PBEsol run on monoclinic La4S4TeSe [C2/m, no. 12] finished: shear modulus (VRH average) = 14.02 GPa, Young's modulus E in the Hill approximation = 38.38 GPa, highest Γ-point phonon frequency of the simulation cell = 288.8 cm^-1, ΔE_mix vs. Immm La2S2Te and Immm La2S2Se = 8.71 meV atom⁻¹, Poisson's ratio (Voigt–Reuss–Hill average) = 0.369, aggregate compressional wave velocity V_P = 3.909 km/s
r2SCAN run on LuZr3 [P4/mmm] finished: formation enthalpy = 0.08 eV/atom
r2SCAN run on orthorhombic AuRhIr2Ba2B4 [C222, no. 21] finished: formation enthalpy = -0.38 eV/atom
HSE06 run on monoclinic Pt2AgSi [C2/m, no. 12] finished: electronic density of states near the Fermi level (within about 0.2 eV) = 0.219 states/eV per atom
PBEsol run on rhombohedral Cd4BeS2Te3 [R3m, no. 160] finished: single-crystal elastic constant C44 = 13.61 GPa, Poisson's ratio (Voigt–Reuss–Hill average) = 0.349, aggregate compressional wave velocity V_P = 3.649 km/s, transverse sound velocity v_t of the polycrystalline aggregate = 1.759 km/s, elastic Debye temperature θ_D = 194.5 K
HSE12s run on ZrTiPbS2 [Cmcm] finished: lowest zone-center optical phonon frequency (negative if imaginary) = -156.4 cm^-1
AM05 run on monoclinic SnCdCu2S2Se2 [C2, no. 5] finished: formation enthalpy = -0.36 eV/atom
DD-r²SCANH run on rhombohedral AlBN2 [R3m, no. 160], +2.25% shear strain between [1-100] and [0001] finished: calculated bandgap = 4.88 eV
r²SCAN+rVV10 run on orthorhombic AgNiY2 [Amm2, no. 38] finished: calculated bandgap = 0.00 eV
HSE06 run on tetragonal Ta3V [P4/mmm, no. 123] finished: volume per atom = 17.0 Å3/atom
PBEsol run on trigonal Ga3In3Y2N8 [P3m1, no. 156] finished: formation enthalpy = -0.50 eV/atom
PBEsol run on tetragonal Cd2K2F4BrCl [I4mm, no. 107] finished: bulk modulus K = 31 GPa
rev-vdW-DF2 run on SrMg3Cu2 [P6/mmm], on the lattice of SrMg3Ag2 finished: electronic density of states near the Fermi level (within about 0.2 eV) = 0.521 states/eV per atom
PBEsol run on hexagonal FeInO3 [P63/mmc, no. 194], at 3 GPa (remark: not the ground state; doubtful) finished: volume per atom = 11.0 Å3/atom; vs experimental value: FeInO3 (P63/mmc) at ambient pressure: volume 11.67 Å³/atom (296 K, diffraction)
TM run on hexagonal Zn3Pd2Sc3Si [P-62m, no. 189] finished: formation enthalpy = -0.61 eV/atom
rVV10 run on monoclinic GaTlSSe [C2/m, no. 12], -1.5% uniaxial strain along [100] finished: lowest zone-center optical phonon frequency (negative if imaginary) = 29.47 cm^-1
TM run on orthorhombic MoNb2Ta3 [Cmmm, no. 65] finished: electronic density of states near the Fermi level (within about 0.4 eV) = 1.178 states/eV per atom
PBEsol run on rhombohedral In6GaN2As5 [R3m, no. 160] finished: formation enthalpy = 0.00 eV/atom
PBEsol run on tetragonal GeSi4C4Sn [I-4, no. 82], +1.5% uniaxial strain along [001] finished: energy relative to the unstrained structure = 2.036 meV atom⁻¹, applied uniaxial stress (σ > 0 for tension) = 3.370 GPa
PBEsol on HSE06 bands with spin–orbit coupling run on rhombohedral MgGeN2 [R-3m, no. 166], -1% biaxial strain in the (10-10) plane finished: electron mobility averaged over all directions at 300 K = 407.1 cm2/V·s, average in-plane electron mobility at 300 K (strain plane) = 356.2 cm2/V·s, cross-plane electron mobility (normal to the strained plane, 300 K) = 508.8 cm2/V·s
LDA run on orthorhombic Sn7C [Pmm2, no. 25] finished: electronic density of states near the Fermi level (within about 0.2 eV) = 0.211 states/eV per atom
rMS-RPBEl run on hexagonal Sc2N [P63mc, no. 186] finished: electronic density of states near the Fermi level (within about 0.2 eV) = 0.703 states/eV per atom
GLLB-SC run on hexagonal Mg3BaS4 [P63/mmc, no. 194], on the lattice of BaMg3Se4 finished: calculated bandgap = 4.21 eV
HSE06 run on tetragonal BiAgOSe [P4/nmm, no. 129], -3% biaxial strain in the (110) plane finished: a-axis lattice constant = 3.978 Å, cell length c = 9.227 Å, ρ = 9.379 g/cm³, mean distance to the closest neighbouring atom = 2.531 Å, minimum distance from Bi to its nearest neighbors = 2.326 Å, largest Bi–ligand distance in the first coordination shell = 2.326 Å